Crystal	Space group	System	Functional	Atomic volume [A^3/atom]	experiment
ReO<sub>2</sub> (rhenium dioxide)	Pbcn	-	r²SCAN+rVV10	10.3	volume 10.41 Å³/atom (diffraction)
Be5NiO4	P-4m2	-	DFT-r2SCAN	7.5	-
Cr<sub>3</sub>NiO<sub>6</sub>	C2/m	-	r²SCAN+U	10.4	-
CaBa<sub>3</sub>GeN<sub>4</sub>	Cc	-	DFT-r2SCAN	20.8	-
ZnO (zinc oxide)	-	without spin polarization	DFT-r2SCAN	11.8	ZnO (P63mc): volume 11.90 Å³/atom (298 K, diffraction)
Er-Fe-Zn compound ErFeZn2	C2/m, #12	-	DFT-r2SCAN	17.5	-
BiIrO3	Cc	-	r²SCAN+rVV10	13.7	-
EuNb2V2	P-3m1	-	DFT-r2SCAN	22.6	-
TaGa<sub>2</sub>Te<sub>5</sub>	P2<sub>1</sub>/m	-	r²SCAN+rVV10	32.7	-
SrCaLu2O5	P21/m	-	DFT-r2SCAN	14.1	-
Ru<sub>2</sub>P<sub>2</sub>S	P-3m1	-	r²SCAN+rVV10	15.1	-
CuFe<sub>2</sub>O<sub>4</sub> (copper ferrite)	C2/m	-	r²SCAN+U	11.2	-